Calculated properties

Na2TlPO4 [I-42m, No. 121] / r2SCAN+D3(BJ) / m_e* 0.67 m_0
Sc2Se, (100) film, about 7 Å thick, with In for the outermost Sc / r²SCAN / electron work function 4.38 eV
(110) γ-BeCu surface, 15.1 Å film / TM (remark: doubtful: the cell isn't fully relaxed) / surface energy 2.34 J/m²
Al2Ga2Se4TeS [P1, No. 1] / r²SCAN (remark: doubtful) / m_e* 0.44 m_0
ZrNi6Si4 [P-6m2, No. 187] / WC (remark: doubtful: the average over energy may be far from the value at the Fermi level itself, and can even change the other way) / near-Fermi-level density of states (DOS, window half-width ≈ 0.4 eV) 0.504 states/eV per atom
LaSF [P4/nmm, No. 129] / HSE12s / calculated bandgap energy 2.30 eV [measured: band gap = 2.71 eV (powder, diffuse reflectance)]
La2PdZn [P21/m, No. 11], neutral palladium vacancy (V(Pd)), 32-atom cell / r2SCAN+rVV10 / near-Fermi-level density of states (DOS, window half-width ≈ 0.4 eV) 0.960 states/eV per atom
La2Ir2Pt2P3 [I-4m2], (100) surface, 6.1 Å film / SOGGA / electron work function 3.97 eV
TiW [R3, No. 146] / PBEsol (remark: doubtful: the average over energy may be far from the value at the Fermi level itself, and can even change the other way) / near-Fermi-level density of states (DOS, window half-width ≈ 0.4 eV) 1.069 states/eV per atom
HgZn2Te3 [P3m1, No. 156] / PBEsol (remark: without LO-TO splitting) / maximum zone-center phonon frequency (no LO-TO splitting) 187 cm^-1
GeO, sheet / PBEsol / VBM depth below vacuum 5.73 eV
MgPb3Se2Te2 [R3m, No. 160], antimony at the selenium position (Sb(Se)) (next to 3 Mg and 3 Pb), 1 in 8 / r²SCAN (remark: doubtful: the moment doesn't fit the electron count, so bands are partly filled on this k-mesh) / net spin magnetisation per cell 0.852 μ_B / largest on-site spin moment 0.220 μ_B
Cu2SnS3 [Fdd2, No. 43] / r²SCAN / cell parameter a 7.662 angstrom / b-axis length 23.01 angstrom / c-axis lattice parameter 10.88 angstrom / mass per unit volume 4.738 g/cm³ / avg. NN distance r_NN 2.315 angstrom / separation of the closest pair of atoms 2.287 angstrom [measured: Cu2SnS3 (ZnS type, F-43m): density = 4.74 g/cm³ (X-ray)]
Y3TaO7 [Cmcm], Hf substituting for Ta, 1 in 4 / r2SCAN+rVV10 / calculated widest gap in the density of states around E_F 4.166 eV / calculated ε(lowest unoccupied) − ε(highest occupied) 0.000 eV
Cr [Im-3m], Co substituting for Cr, 1 in 32 / r²SCAN (remark: doubtful) / cell parameter a 2.955 angstrom / average distance from the dopant site to its 8 nearest neighbors 2.553 angstrom / relative change in volume per atom 14.00 %
Pb2CdSeTe2 [P3m1] / HSE06 / cell parameter a 4.421 angstrom / c-axis lattice parameter 10.81 angstrom / mass per unit volume 7.815 g/cm³ / avg. NN distance r_NN 3.076 angstrom / separation of the closest pair of atoms 2.956 angstrom
NiAu [P4/nmm], (001) surface, 20.8 Å film / r2SCAN+rVV10 (remark: doubtful) / orbital moment m_orb of the most strongly magnetic element 0.066 μ_B
CdHg2ZnTe4 [P1, No. 1], neutral cadmium vacancy (V(Cd)), 32-atom cell, from the pure elements / HSE06 (remark: doubtful: it includes the strain energy of another functional's geometry) / E_form 3.01 eV
Mg3NiIn3Ge2 [P31m, No. 157], neutral indium vacancy (V(In)), 27-atom cell, from the pure elements / HSE06 (remark: doubtful: it includes the strain energy of another functional's geometry) / E_form 1.00 eV
Cd4HgS3Te2 [Cm], As substituting for Te (next to 2 Cd and 2 Hg), 1 in 6 / optB86b-vdW (remark: doubtful: it includes the strain energy of another functional's geometry) / ΔE_sub 0.96 eV
Ca4Bi2Sb [I-42d, No. 122], neutral antimony on the bismuth site (Sb(Bi)), 28-atom cell / PBEsol / near-Fermi-level density of states (DOS, window half-width ≈ 0.4 eV) 0.587 states/eV per atom
Fe2ZrO5 [Cmcm, No. 63], neutral oxygen vacancy (V(O)) (next to 2 Fe and 1 Zr), 48-atom cell / r2SCAN+rVV10 (remark: doubtful: the moment doesn't fit the electron count, so bands are partly filled on this k-mesh) / net spin magnetisation per cell 0.861 μ_B / largest on-site spin moment 3.972 μ_B
cubic Yb4As3 / MVS / near-Fermi-level density of states (DOS, window half-width ≈ 0.4 eV) 0.601 states/eV per atom
MoZn3 [Pm-3m], neutral Zn vacancy, 32-atom cell, Zn-rich / PET-OMAD-S (machine-learned potential) / E_form 1.89 eV
MgMoN2 [P63/mmc], Bi substituting for Mg, 1 in 8 / rVV10 (remark: doubtful: it includes the strain energy of another functional's geometry) / ΔE_sub 8.04 eV
TiNbNi [Ima2], neutral Ni vacancy, 24-atom cell, from the pure elements / PET-OMat-S (machine-learned potential) / E_form 1.95 eV
RhSbSe4 [C2/m], sheet, 1 layer / HISS+SOC / VBM depth below vacuum 6.48 eV
Zr6RuIn2 [P-62m, No. 189] / PET-MAD-S 1.6 (machine-learned potential) / polycrystalline shear modulus in the Voigt-Reuss-Hill approximation 38.71 GPa / Hill-averaged Young's modulus 102.2 GPa / elastic modulus C11 141.3 GPa / elastic modulus C12 81.72 GPa / elastic modulus C13 70.54 GPa / elastic modulus C33 129.7 GPa
BaSr2Au6, (10-10) film, about 7 Å thick ({11-20} on the underlying hexagonal axes) / HSE06 (remark: doubtful) / electron work function 3.35 eV
SrMg2Au4Al [R-3m], (10-10) surface, 5.2 Å film / PBEsol / near-Fermi-level density of states (DOS, window half-width ≈ 0.2 eV) 0.439 states/eV per atom
Ag4TeO4S [P213, No. 198], gold at the silver position (Au(Ag)) (6-fold site), 1 in 16 / HSE06 / calculated widest gap in the density of states around E_F 1.605 eV / calculated ε(lowest unoccupied) − ε(highest occupied) 1.605 eV
(101) WMo4Si3 surface [I4/mcm, No. 140], 8.7 Å film / r²SCAN / electron work function 4.44 eV